According to DFT (PBE), ordered In₀.₅Al₀.₅P in P4̄m2 (uniaxial strain ∥ [110]: +1%, transverse dimensions constant) (remark: without LO-TO splitting) has a highest phonon wavenumber at q = 0 (without LO–TO splitting) of 395 cm-1.
According to MACE-MPA-0 (machine-learned potential), YGaO₃ in R32 has an enthalpy of formation of -2.72 eV/atom.
At the DFT (PBEsol) level, ordered Na₀.₅K₀.₅HO in Pm shows a theoretical energy band gap of 2.84 eV.
At the DFT (PBE) level, zirconium germanate in Cmmm shows a density ρ of 5.524 g/cm3, a mean nearest-neighbour distance of 1.957 angstrom, a lattice constant a of 6.589 angstrom, a lattice constant b of 6.742 angstrom, a unit-cell parameter c of 3.084 angstrom and a mean distance d_avg of the 6 nearest atoms from the Zr site of 2.095 angstrom.
At the r²SCAN0 level, rosiaite-type lead metaantimonate ((112̄0)-plane biaxial strain: +1%) shows a theoretical direct band gap of 4.706 eV.
At the DFT (PBEsol) level, ordered Hf₀.₇₅Zr₀.₂₅N in C2/m (+1% uniaxial deformation along [001]) shows a first-shell Hf bond distance (max.) of 2.253 angstrom and an average transverse strain of -0.282 %.
At the DFT (PBEsol) level, Sc₂AlN₃ in P3̄m1 (+1% uniaxial deformation along [112̄0]) shows a lattice constant a of 3.080 angstrom, a unit-cell parameter c of 14.95 angstrom, a density ρ of 4.271 g/cm3, a mean nearest-neighbour distance of 2.145 angstrom, a shortest bond length from N to its first coordination sphere of 2.087 angstrom and a first-shell N bond distance (max.) of 2.216 angstrom.
According to PET-MAD-S 1.6 (machine-learned potential), BaAg₄PSb in R3m has a lowest zone-centre optic mode frequency (negative when imaginary) of 16.34 cm-1.
According to r²SCAN+rVV10, Nb5Se4 in I4/m has a DOS within ~0.2 eV of EF of 0.512 states/eV per atom.
At the DFT (PBEsol) level, fluorite-type SnO2 in Fm-3m shows an atomic volume of 11.0 A^3/atom. Experimentally, SnO2 (P42/mnm) has a volume of 11.97 Å³/atom (diffraction).
According to RPBE, In2PAs in P-4m2 has a lowest zone-centre optic mode frequency (negative when imaginary) of 60.04 cm-1.
At the SevenNet-l3i5+D3(BJ) (machine-learned potential) level, alpha-quartz germanium dioxide shows an atomic volume of 13.8 A^3/atom. In experiments on it, the volume is 13.54 Å³/atom (298 K, diffraction).
According to GFN1-xTB (tight binding), Ga7Sb2As5 in R3m has an atomic volume of 25.5 A^3/atom.
At the DFT (LDA) level, ordered SnGeS₁.₅Se₁.₅ in C2/m shows a DOS within ~0.2 eV of EF of 0.386 states/eV per atom.
According to MACE-MPA-0 (machine-learned potential), Al₄NAsSb₂ in R3m has a C11 of 23.37 GPa, a C12 of 96.89 GPa, a C13 of 52.57 GPa, a C33 of 137.1 GPa and a C44 of 25.34 GPa.
According to EAM (force field), PtCu₃Al₈ in C222 has an atomic volume of 16.0 A^3/atom.